First-principles data

Compound	Space group	System	measured	Theory	Remark	Result
In3AlGa2P3Sb3	P31c	-	-	PBEsol	-	highest zone-center phonon frequency of the computed cell 405.2 cm^-1; ΔE relative to the P31m ordered structure (67% unlike pairs) 0.010 meV per atom
C16H10HgN4S4	C2	at 2 GPa	C16H10HgN4S4 (C2) at ambient pressure: volume = 12.51 Å³/atom (105 K, diffraction)	HSE06+D3	-	volume 11 A^3/atom
C₂₆H₁₂S₈	P1̄	-	-	r2SCAN+D3(BJ)	doubtful	direction-averaged hole mass mh (harmonic mean) 1.123 m0
B₇N₃P₃As	Imm2	at 12 GPa	-	HSE06	-	computed minimum direct band gap 1.000 eV
bismuth sulphide (Bi₂S₃)	P2₁/m	-	-	PBEsol	-	θD^el 151.3 K
In₄CSeS	Imma	-	-	r2SCAN	-	density of electronic states g(E) within roughly 0.4 eV on either side of the Fermi level 0.279 states/eV per atom
Ga₂CrTeO₈	Cmmm	under biaxial strain of +1.2% in the (001) plane	-	LDA+SOC	-	density of electronic states g(E) within roughly 0.4 eV on either side of the Fermi level 0.207 states/eV per atom; maximum spin magnetic moment on a single atom 1.941 Bohr magnetons; maximum magnitude of the site-projected orbital moment 0.022 Bohr magnetons
HfZrIr₆B	F4̄3m	-	-	PBEsol	-	density of electronic states g(E) within roughly 0.2 eV on either side of the Fermi level 0.378 states/eV per atom
V3C	Pnma	-	-	PBEsol	-	bulk modulus B0 250 GPa
Rb2CuCrCl6	P-3m1	spins parallel	-	LDA	-	maximum spin magnetic moment on a single atom 2.535 Bohr magnetons
Sn₄GeTe₅	I4	under biaxial strain of +1% in the (001) plane	-	HSE06	-	computed minimum direct band gap 0.799 eV
UCuAs₂	P4/nmm	under biaxial strain of +1.5% in the (001) plane	unstrained UCuAs2 (P4/nmm): saturation moment per atom = 0.3175 μB (single crystal, magnetisation)	OFR2	-	magnetization M 0.6 μB/atom